DFT results

We ran r2SCAN+rVV10 on monoclinic SnSbSe4 (C2/m, No. 12) and found that its imaginary part of the interband dielectric function at 0.5 eV is 0.00, its imaginary part of the interband dielectric function at 0.75 eV is 0.47, its imaginary part of the interband dielectric function at 1 eV is 3.4, its imaginary part of the interband dielectric function at 1.25 eV is 11, its imaginary part of the interband dielectric function at 1.5 eV is 3.8 and its imaginary part of the interband dielectric function at 2 eV is 3.8.

When cubic InAg4Ca (F-43m, No. 216) is calculated with r²SCAN, the formation energy from the elements is -0.23 eV atom⁻¹.

When triclinic TaCuO3F (P-1, No. 2) is calculated with r2SCAN shifted to the HSE06 gap, the refractive index at 589 nm in a direction 42° from the a axis is 1.81, the refractive index at 589 nm in a direction 48° from the a axis is 1.94 and the refractive index at 589 nm at 6° to the c axis is 2.06.

We ran r²SCAN on tetragonal Ni12MnGe3 (P4/mmm, No. 123) and found that its occupation n_4p per Ge atom is 3.1 and its occupied Ge 4p band center relative to the Fermi level is -4.97 eV.

We ran r2SCAN shifted to the HSE06 gap on Cs2Al2As2O7 (Imm2) and found that its long-wavelength refractive index is 1.69, its high-frequency dielectric constant is 2.85, its index of refraction at 589 nm is 1.71, its Δn(λ → ∞) is 0.045, its 589 nm birefringence is 0.050 and its Abbe coefficient is 39.

When La6IrAg5 (Cmmm) is calculated with r²SCAN, the bulk resistivity times mean free path along the axis where the product is largest is 21.7 ×10⁻¹⁶ Ω m².

When orthorhombic ZrHfSc2 (Pmm2, No. 25) is calculated with r²SCAN, the occupation n_3d per Sc atom is 1.8, the occupied Sc 3d band center relative to the Fermi level is -1.07 eV, the occupation n_5d per Hf atom is 3.1, the occupied Hf 5d band center relative to the Fermi level is -1.31 eV, the occupation n_4d per Zr atom is 3.2 and the occupied Zr 4d band center relative to the Fermi level is -1.30 eV.

We ran r²SCAN on CoAu6Zn12 (R-3m) and found that its average net Bader charge per Co atom is 0.07 e, its average net Bader charge per Au atom is -0.66 e and its average net Bader charge per Zn atom is 0.32 e.

When monoclinic Co3MgP2 (C2/m, No. 12) is calculated with r²SCAN, the magnetic moment per atom is 0.00 μB/atom.

We ran r²SCAN on rhombohedral W2V2Ta (R-3m, No. 166) and found that its mean atomic volume is 15.3 Å3/atom.

When TiCoIr6 (P4/mmm) is calculated with r²SCAN, the unscreened plasma frequency is 3.84 eV, the vF,rms is 3.16 ×10⁵ m/s, the resistivity–mean free path product (ρλ) is 12.7 ×10⁻¹⁶ Ω m², the lowest Drude plasma frequency is 3.69 eV, the largest principal plasma frequency is 4.12 eV and the product of bulk resistivity and mean free path (ρ0λ) along the optimal axis is 10.9 ×10⁻¹⁶ Ω m².

When monoclinic MnBaSi2S6 (C2/c, No. 15) is calculated with r²SCAN, the convex hull distance ΔE_hull is 73 meV atom⁻¹, the cohesive energy Ec is 4.41 eV atom⁻¹ and the ρ is 3.23 g/cm³.

We ran r²SCAN on Nb6MnAs2 (P-62m) and found that its As quadrupolar coupling constant CQ (absolute value) is 9.88 MHz and its highest As NQR frequency is 4.94 MHz.

We ran HSE on Re6P13 (R-3) and found that its calculated VBM–CBM gap is 0.00 eV.

In the lab, Ga2CdS4 (I-4) shows an electron mass of 0.19 m_e (single crystal, in the basal plane, 10 K, analysis of measured exciton spectra) and an electron mass of 0.21 m_e (single crystal, along c, 10 K, analysis of measured exciton spectra). We ran r²SCAN on cadmium thiogallate (Ga2CdS4) and found that its in-plane electron effective mass m*ab is 0.23 mₑ and its electron effective mass me* along the c direction is 0.29 mₑ.

When β-Ca3N2 is calculated with r²SCAN, the energy offset between the first and second valence bands is 0.03 eV.

We ran r²SCAN on Pd2Au7 (P-31m) and found that its bulk resistivity times mean free path along the axis where the product is largest is 10.7 ×10⁻¹⁶ Ω m².

We ran r²SCAN on trigonal V2Mg4O9 (P-3c1, No. 165) and found that its energy offset between the first and second valence bands is 0.00 eV.

We ran r2SCAN+U+rVV10 on monoclinic SnCrK2Br6 (P21/c, No. 14) and found that its mean atomic volume is 30.9 Å3/atom.

When Y2AuGa (Amm2) is calculated with r²SCAN, the formation energy from the elements is -0.83 eV atom⁻¹.

We ran r2SCAN+rVV10 on monoclinic RhCo3Se8 (C2/m, No. 12) and found that its D(EF) is 0.62 per eV per atom.

We ran r²SCAN on triclinic CdPbAs2O7 (P-1, No. 2) and found that its calculated minimum vertical gap between the valence and conduction bands is 3.60 eV and its calculated band-gap energy (incl. SOC) is 3.40 eV.

When tetragonal Ir2MnCr (P4/mmm, No. 123) is calculated with r²SCAN, the imaginary part of the interband dielectric function at 0.5 eV is 37, the imaginary part of the interband dielectric function at 0.75 eV is 42, the imaginary part of the interband dielectric function at 1 eV is 38, the imaginary part of the interband dielectric function at 1.25 eV is 27, the imaginary part of the interband dielectric function at 1.5 eV is 26 and the imaginary part of the interband dielectric function at 2 eV is 36.

We ran r2SCAN+rVV10 on CsNaRuBr6 (C2) and found that its closest Ru–Br contact distance is 2.48 angstrom, its closest Na–Br contact distance is 2.88 angstrom and its closest Cs–Br contact distance is 3.51 angstrom.

We ran r2SCAN+rVV10 shifted to the HSE06 gap on monoclinic AcCsGeS4 (P21/m, No. 11) and found that its direct absorption edge (α = 1 μm⁻¹) is 3.92 eV, its calculated absorption onset relative to the band gap is 0.41 eV, its direct absorption edge (α = 10 μm⁻¹) is 4.51 eV, its direct contribution to the absorption coefficient at 589 nm is 0.00 per μm and its ideal PCE at 0.5 μm absorber thickness (direct transitions only) is 0.2 %.

When CaAu2Ga2 (I4/mmm) is calculated with r²SCAN, the real part of the dielectric function at 633 nm is -15 and the imaginary permittivity ε″ at 633 nm is 16.

When orthorhombic Zr5Sc (Amm2, No. 38) is calculated with r²SCAN, the closest Sc–Zr contact distance is 3.17 angstrom and the shortest Zr–Zr distance is 3.17 angstrom.

When hexagonal InAgLa (P-62m, No. 189) is calculated with r²SCAN, the unscreened plasma frequency is 2.67 eV, the vF,rms is 3.51 ×10⁵ m/s, the resistivity–mean free path product (ρλ) is 25.5 ×10⁻¹⁶ Ω m², the lowest Drude plasma frequency is 2.21 eV, the largest principal plasma frequency is 3.41 eV and the product of bulk resistivity and mean free path (ρ0λ) along the optimal axis is 15.6 ×10⁻¹⁶ Ω m².

When monoclinic NbTa2Te6 (C2/m, No. 12) is calculated with r2SCAN+rVV10, the Ta-5d N(EF) per eV per Ta atom is 0.51, the Nb-4d N(EF) per eV per Nb atom is 0.91, the Te-5s N(EF) per eV per Te atom is 0.010 and the Te-5p N(EF) per eV per Te atom is 0.19.

We ran HSE on rhombohedral Ni3Te4 (R-3m, No. 166) and found that its calculated VBM–CBM gap is 0.00 eV.

We ran r2SCAN + spin-orbit coupling on tetragonal Ni9CoGe2 (P4/mmm, No. 123) and found that its orbital magnetic moment of cobalt with spins along c is 0.075 μ_B and its orbital moment μL of Co for spins parallel to the a axis is 0.079 μ_B.

We ran r²SCAN on YSbO4 (P21/c) and found that its calculated smallest direct gap including spin–orbit coupling (SOC) is 3.44 eV.